First-principles data

According to r²SCAN, the neutral La vacancy (V_La) in tetragonal La2Ni3RuSi4 [P-4m2] (30-atom supercell) has a mean outward relaxation of the nearest neighbours around the defect of -0.053 Å and a maximum host-atom displacement Δr_max of 0.150 Å.

At the r²SCAN level, trigonal InLa2Pd6 [P-3m1] shows a formation energy per atom of -0.8 eV atom⁻¹.

At the optB86b-vdW level, the neutral As vacancy (V_As) (next to 2 Nb and 4 Ta) in orthorhombic ordered Ta0.5Nb0.5As [Imm2] (-2.4% biaxial strain in the (001) plane ({001} in the parent tetragonal cell), 36-atom supercell, referenced to the pure elements) (remark: doubtful: it includes the strain energy of another functional's geometry) shows an energy of formation of 3.8 eV.

According to HSE06, a neutral Sb vacancy in Na2AgSbCl6 [R3] (40-atom cell) has a calculated largest gap near E_F of 2.952 eV and a calculated energy gap between occupied and unoccupied states of 0.000 eV.

According to PBEsol+DMFT, a Cl dopant on a C site (Cl_C) in MAX-phase CGaMo2 (site fraction 1/8) has a largest long-lived d-shell local moment in the paramagnetic state of 0.127 μ_B and a highest instantaneous on-site magnetic moment of the d electrons of 1.756 μ_B.

According to rev-vdW-DF2, neutral Sr on the Y site (Sr_Y) (site 3 of 3) in tetragonal In4SrY3 [P4/mmm] (pure-element reservoirs, 32-atom supercell) (remark: doubtful: it includes the strain energy of another functional's geometry) has an energy of formation of 0.4 eV.

At the rev-vdW-DF2 level, a (10-10)-oriented surface of hexagonal MgRh2 [P6_3/mmc] (8.8 Å slab) shows a WF of 4.4 eV.

According to PBEsol, hexagonal Co6Si6Zr [P6/mmm] (remark: doubtful: the average over energy may be far from the value at the Fermi level itself, and can even change the other way) has a DOS within ~0.4 eV of E_F of 0.642 states/eV per atom.

At the PBEsol level, Sr2La3ScSn2O12 [R3] shows an alloy formation enthalpy from the R3 parent compounds SrLa2SnO6 and SrSc2SnO6 of -23.95 meV/atom.

At the r²SCAN+SOC level, a (100)-oriented surface of monoclinic ordered Cd0.4Zn0.6S [C2] (17.6 Å slab) shows a calculated E_g^dir of 1.520 eV.

Experimentally, B2Mg (P6/mmm) has a volume of 9.68 Å³/atom (diffraction). At the r²SCAN+rVV10 level, AlB2-type B2Mg shows an average volume per atom of 10 Å³/atom.

According to PET-OMAD-S (machine-learned potential), a (11-20)-oriented surface of rhombohedral Al4Cu2Ti [R3m] (4.2 Å slab) has a specific surface energy of 1.5 J/m².

According to MACE-MPA-0 (machine-learned potential), MgRu2Sn2 [P4/mbm] has an elastic stiffness constant C11 of 133.9 GPa, an elastic stiffness constant C12 of 159.8 GPa, an elastic stiffness constant C13 of 105.3 GPa, an elastic stiffness constant C33 of 197.1 GPa and an elastic stiffness constant C44 of 53.25 GPa.

According to MVS, neutral Si on the Co site (Si_Co) in tetragonal Co2DySi2 [I4/mmm] (25-atom supercell) has a DOS within ~0.4 eV of E_F of 0.706 states/eV per atom, a spin polarization near the Fermi level of -19.08 %, a net spin magnetisation per cell of 27.64 μ_B and a maximum site-projected spin moment of 5.065 μ_B.

According to BEEF-vdW, Hf substituting for Zr in Zr4RhGe [I422] (1 in 16) has a DOS within ~0.4 eV of E_F of 1.010 states/eV per atom.

At the HSE12 level, Y2PdGe [Amm2] shows a calculated band gap of 0.0 eV.